Simulation summary

According to DFT-PBEsol, rhombohedral Li$_2$TaAsO$_6$ (R3, No. 146) has a volume of 9.6 Å³/atom.

According to MACE-MPA-0 (machine-learned potential), Ga4AlBP6 (Cm) has a volume of 19.3 Å³/atom.

At the DFT-r2SCAN level, rhombohedral InGaNAs (R3m, No. 160) ((0001) in-plane biaxial strain of +2.4%) shows a volume of 19.7 Å³/atom.

According to DFT-PBE, Sn3GeO8 (P2) (+1% uniaxial strain along [010]) has a volume of 12.0 Å³/atom.

At the DFT-PBEsol level, orthorhombic Zr$_3$N$_2$O$_3$ (Cmc2$_1$, No. 36) shows a volume of 14.2 Å³/atom.

At the DFT-PBEsol level, tetragonal MnFeNi$_2$ (I$\bar{4}$m2, No. 119) (under uniaxial strain of -0.75% in the [100] direction) (remark: not the ground state; doubtful: the cells may be in different spin or electronic states, so their differences needn't come from the stated change) shows a volume of 11.2 Å³/atom.

At the MACE-MPA-0 (machine-learned potential) level, tetragonal ordered Ba$_{0.5}$Sr$_{0.5}$NbO$_3$ (P4/mmm, No. 123) shows a volume of 13.9 Å³/atom.

According to MACE-MPA-0 (machine-learned potential), IrCo (C2/m) has a volume of 12.8 Å³/atom.

At the DFT-PBE level, rock-salt NaCl (Fm-3m) shows a volume of 23.2 Å³/atom. In experiments on NaCl (Fm-3m), the volume is 22.19 Å³/atom (diffraction).

At the vdW-DF-cx level, RuAgCuIn (Pmmm) shows a volume of 15.5 Å³/atom.

At the vdW-DF-cx level, cubic WO$_3$ (under uniaxial strain of -3% in the [001] direction) shows a volume of 13.5 Å³/atom. As measured, unstrained WO3 (P21/c) has a volume of 13.22 Å³/atom (diffraction).

According to GFN1-xTB (tight binding), SiC (P3m1) has a volume of 11.8 Å³/atom. As measured, SiC (R3m) has a volume of 10.36 Å³/atom (diffraction).

At the DFT-PBEsol level, orthorhombic HfWSn$_2$O$_8$ (Pmmm, No. 47) shows a volume of 12.3 Å³/atom.

According to DFT-PBE, orthorhombic ordered Hf$_{0.25}$Zr$_{0.75}$O$_2$ (Amm2, No. 38) (under uniaxial strain of +2.25% in the [010] direction) has a volume of 11.6 Å³/atom.

At the DFT-PBE level, orthorhombic ordered HfSn$_{0.5}$Si$_{0.25}$Ge$_{0.25}$O$_4$ (Pmmm, No. 47) shows a volume of 11.8 Å³/atom.

At the DFT-PBE level, AsAl2BN4 (Pm) (+1.5% biaxial strain in the (001) plane) shows a volume of 10.0 Å³/atom.

According to PET-OMat-S (machine-learned potential), triclinic Be$_4$La$_2$YScO$_{10}$ (P1, No. 1) (under uniaxial strain of -2% in the [001] direction) has a volume of 11.0 Å³/atom.

At the rev-vdW-DF2 level, InBN2 (P-3m1) shows a volume of 13.6 Å³/atom.

According to SevenNet-l3i5 (machine-learned potential), hexagonal ZnGa$_2$PbO$_6$ (P$\bar{6}$m2, No. 187) has a volume of 12.4 Å³/atom.

According to DFT-r2SCAN, SrAg2ZrTe4 (Cmm2) has a volume of 32.1 Å³/atom.

At the DFT-PBE level, tetragonal SrHfO$_3$ ((001) in-plane biaxial strain of -2.4%) shows a volume of 13.4 Å³/atom.

According to DFT (LDA), hexagonal MoReP$_2$Cl$_2$ (P$\bar{6}$m2, No. 187) has a volume of 16.1 Å³/atom.

At the rigid-ion Morse (force field) level, trigonal MgZn$_2$O$_3$ (P3m1, No. 156) (under uniaxial strain of -3% in the [1$\bar{1}$00] direction) shows a volume of 11.7 Å³/atom.

According to DFT-PBEsol, trigonal Cr$_2$Te$_3$ (P$\bar{3}$1c, No. 163) ((0001) in-plane biaxial strain of +3%) has a volume of 24.4 Å³/atom. As measured, unstrained Cr2Te3 (P-31c) has a volume of 24.27 Å³/atom (diffraction).